Simulation summary

TaSbO5 [P2/m, No. 10] / DFT-r2SCAN / mean bond length between the Sb site and its 5 nearest neighbours: 1.942 Å
PbC3 [P-4m2, No. 115], with the lattice vectors of SnC3 / PET-OMat-S (machine-learned potential) / elastic tensor component C44: 60.08 GPa / isotropic Poisson ratio (VRH): 0.387 / longitudinal sound speed in the polycrystalline material: 5.638 km s⁻¹ / transverse elastic wave velocity in the polycrystal: 2.423 km s⁻¹ / Debye temperature from elastic constants: 373.6 K
CoPdSbAs [Pmm2, No. 25], +1.2% (001) biaxial strain / LAK / computed E_g: 0.00 eV
Co5Ni3SiGe3 [P3m1], at 8 GPa / DFT-PBEsol / magnetic moment: 0.09 μ_B/atom
ordered CdS0.4Se0.2Te0.4 [I-4m2, No. 119], -2.4% strain applied along the [001] axis / SevenNet-l3i5 (machine-learned potential) / strain energy: 1.155 meV atom⁻¹ / applied uniaxial stress (σ > 0 for tension): -0.481 GPa
ordered Hf0.25Zr0.75N [R-3m, No. 166] / DFT-PBEsol / theoretical density: 9.023 g/cm3 / average nearest-neighbour interatomic distance: 2.258 Å / cell length a: 3.208 Å / lattice parameter c: 31.48 Å / mean bond length between the Zr site and its 6 nearest neighbours: 2.281 Å
NbS2, sheet, +1.5% uniaxial strain in its plane, at right angles to a shortest lattice vector / PET-OMAD-S (machine-learned potential) / strain energy: 1.757 meV atom⁻¹ / uniaxial stress as force per unit width (positive for tension): 1.108 N/m
WTe2 (tungsten ditelluride), free-standing 2D crystal, biaxial strain ε_∥ = +0.75% / HSE06@PBE (remark: doubtful: the step to a band edge, which was taken from another method's bands, may not hold here) / ionization potential (IP): 4.86 eV
Lu2CoZrO6 [Fm-3m] / DFT-PBE (remark: doubtful) / average nearest-neighbour interatomic distance: 2.078 Å / cell length a: 7.829 Å / mean bond length between the Lu site and its 12 nearest neighbours: 2.769 Å
AsAl2BN4 [Cm, No. 8], under 2 GPa pressure / DFT-PBEsol / cell length a: 10.87 Å / lattice parameter b: 2.833 Å / lattice parameter c: 4.875 Å / theoretical density: 4.346 g/cm3 / average nearest-neighbour interatomic distance: 1.758 Å / minimum distance from Al to its nearest neighbors: 1.848 Å
ordered CdS0.5Se0.5 [P3m1, No. 156] / PBE+D4 / lowest ω_opt(Γ) (< 0 if imaginary): 30.50 cm⁻¹
MgScGaSnN4 [Pm, No. 6], biaxially strained by +3.6% in the (100) plane, cell otherwise fixed / PW91 / strain energy: 31.81 meV atom⁻¹ / direction-averaged in-plane stress σ_ip (positive for tension): 9.307 GPa
rocksalt silver chloride [Fm-3m, No. 225] / GFN1-xTB (tight binding) / average volume per atom: 21.7 A^3/atom; vs experiment: volume = 21.33 Å³/atom (diffraction)
NaBiF2Br2 [P4mm, No. 99], biaxially strained by +2% in the (001) plane, cell otherwise fixed / SevenNet-l3i5 (machine-learned potential) / strain energy: 4.621 meV atom⁻¹ / direction-averaged in-plane stress σ_ip (positive for tension): 1.732 GPa
Co4VZrSi4 [C2/m, No. 12], with the lattice vectors of Co4HfZrSi4 / optB86b-vdW / magnetic moment: 0.09 μ_B/atom
InAl2BP4 [P3m1, No. 156], +0.75% strain applied along the [0001] axis / DFT-PBEsol (remark: doubtful: the gap is so narrow that the bands may be crossed or inverted) / computed E_g: 0.09 eV
La2CoZrO6 [P4/mmm, No. 123] / DFT-PBEsol / theoretical density: 6.937 g/cm3 / average nearest-neighbour interatomic distance: 2.083 Å / cell length a: 3.997 Å / lattice parameter c: 7.853 Å / mean bond length between the Zr site and its 6 nearest neighbours: 2.017 Å
2H-silicon carbide, -0.5% (0001) biaxial strain / GW (G0W0 from LDA) / computed smallest direct gap: 5.037 eV; vs experiment: unstrained SiC (cubic, F-43m): smallest direct gap = 6.0 eV (300 K)
YSc2In2N5 [P1, No. 1] / DFT (LDA) (remark: doubtful: it includes the strain energy of another functional's geometry) / relative energy vs. C2/m ordering: 6.911 meV atom⁻¹
PdNiSn2 [P21/m, No. 11] / PET-OMat-S (machine-learned potential) / G_H: 27.47 GPa / Hill-averaged Young's modulus: 74.63 GPa
ordered In0.5Al0.5N [P3m1, No. 156] / DFT-r2SCAN / computed E_g: 1.38 eV; vs experiment: In0.5Al0.5N (alloy, wurtzite, P63mc): optical gap = 2.56 eV (film, sputtered on sapphire, degenerate n-type 10^20-10^21 cm-3, Burstein-Moss shifted)
bcc indium / PET-OMat-S (machine-learned potential) / elastic tensor component C11: 43.31 GPa / elastic tensor component C12: 35.22 GPa / elastic tensor component C44: -0.10 GPa
TaGe [P63/mmc, No. 194] / DFT-PBE (remark: doubtful) / total density of states (TDOS) at E_F: 0.890 states/eV per atom / average v_F: 3.696 10⁵ m/s
SnPtS4 [P3m1], +0.8% biaxial strain in the (0001) plane / PBE+D3(BJ) / electron effective mass: 0.55 m_e